DFT results

HLE16 run on Li9NS3 (No. 221) finished: theoretical lowest direct band-gap energy E_dir = 3.748 eV
GW (G0W0@HSE06) run on chalcopyrite CdGeAs2, under 0.5 GPa finished: theoretical lowest direct band-gap energy E_dir = 0.676 eV [lab value: CdGeAs2 (I-42d) at ambient pressure: band gap 0.54 eV (298 K)]
r2SCAN run on SiO2 (No. 19), ε_biax = -0.5% in the (001) plane finished: theoretical lowest direct band-gap energy E_dir = 6.233 eV [lab value: unstrained SiO2 (P42/mnm): optical gap 8.75 eV (single crystal, 290 K, optical absorption threshold)]
LMBJ run on Mg2CdZn2Se5 (I-4m2) finished: theoretical lowest direct band-gap energy E_dir = 2.980 eV
LDA+SOC run on CsKCa2Sb2 (P4mm), on the lattice of CsKCa2Bi2 finished: theoretical lowest direct band-gap energy E_dir = 1.331 eV
r2SCAN+D3(BJ) run on BiAs7O12 (P1) finished: theoretical lowest direct band-gap energy E_dir = 3.101 eV
HSE06 run on FrAgSnCl2F4 (C2), +1.6% biaxial strain in the (001) plane finished: theoretical lowest direct band-gap energy E_dir = 4.396 eV
HSE06 run on ZnMg4SeTe4 (Imm2) finished: theoretical lowest direct band-gap energy E_dir = 2.689 eV
HSE06 run on silver aluminum bismuth selenide AgAl3Bi2Se2 (No. 115), under 3 GPa finished: theoretical lowest direct band-gap energy E_dir = 0.559 eV
HSE06+D3(BJ) run on C31H19N3 (No. 9), under 4.5 GPa finished: theoretical lowest direct band-gap energy E_dir = 2.811 eV, m_h* (harmonic average over directions) = 2.132 m0
sX-LDA run on CsLiTeBr4Cl2 (C2), at 2 GPa finished: theoretical lowest direct band-gap energy E_dir = 3.017 eV
GLLB-SC run on moissanite-6H (SiC), +1.8% shear, axes [11-20] and [1-100] finished: theoretical lowest direct band-gap energy E_dir = 4.337 eV [lab value: unstrained SiC (cubic, F-43m): smallest direct gap 6.0 eV (300 K)]
r2SCAN+D3(BJ) run on C2As2F12N2Te4 (No. 14) finished: theoretical lowest direct band-gap energy E_dir = 1.702 eV
SCAN run on C2N4O4Te3 (No. 15), +3% uniaxial strain parallel to [100] finished: theoretical lowest direct band-gap energy E_dir = 0.837 eV
HSE06 run on cubic In2Ge2O7, ε_biax = +0.75% in the (111) plane finished: theoretical lowest direct band-gap energy E_dir = 3.130 eV, strain energy E_s = 0.971 meV per atom, mean biaxial stress (tension positive) = 2.203 GPa [lab value: unstrained In2Ge2O7 (C2/m): band gap 4.43 eV]
r2SCAN+D3(BJ) run on C4H6N2S3 (No. 14) (remark: doubtful: the cell isn't fully relaxed) finished: theoretical lowest direct band-gap energy E_dir = 2.943 eV